Simulation summary

Within r²SCAN+D4, trigonal RhTeI (space group P3m1) is found to have an average volume per atom of 28 Å^3/atom.

Within r2SCAN, monoclinic Mg₂ScOsO₆ (space group C2/m) is found to have an average volume per atom of 12 Å^3/atom.

Within r²SCAN+U+rVV10, Rb2LiCrF5 (space group I4/mmm) is found to have an average volume per atom of 15 Å^3/atom.

Measurements on FeS (P-62c) find a volume of 15.11 Å³/atom (diffraction). Within r2SCAN, orthorhombic FeS (space group Pnma) is found to have an average volume per atom of 19 Å^3/atom.